First-principles data

TaHSe<sub>2</sub> [R3m, #160] by optB86b-vdW → volume per atom 16.9 Å3/atom
RbAg2CuTe2 [C2/m] by r2SCAN+rVV10 → volume per atom 26.9 Å3/atom
Li<sub>2</sub>GeO<sub>3</sub> [Cc, #9] by r2SCAN → volume per atom 10.5 Å3/atom; vs measured: Li2GeO3 (Cmc21): volume = 10.66 Å³/atom (diffraction)
V4HO3 [Pm-3m] by r2SCAN → volume per atom 9.3 Å3/atom
LiCs<sub>2</sub>F<sub>3</sub> [Cmcm, #63] by r2SCAN → volume per atom 20.6 Å3/atom
AgSb<sub>5</sub>S<sub>8</sub> [P-1, #2] by r2SCAN+rVV10 → volume per atom 24.6 Å3/atom
AuIr2S4 [P2/m] by r2SCAN → volume per atom 21.6 Å3/atom
Ga<sub>4</sub>ZnMgN<sub>4</sub> [P-3m1, #164] by HSE06 → volume per atom 11.7 Å3/atom
Sn<sub>4</sub>AuCs<sub>3</sub> [Pmmn, #59] by r2SCAN+rVV10 → volume per atom 42.1 Å3/atom
Ga<sub>2</sub>InLuO<sub>6</sub> [Ibca, #73] by r2SCAN → volume per atom 11.7 Å3/atom
Cu<sub>5</sub>Ca [P6/mmm, #191] by r2SCAN → volume per atom 14.7 Å3/atom
Mg2PBr [I-42d] by r2SCAN+rVV10 → volume per atom 26.7 Å3/atom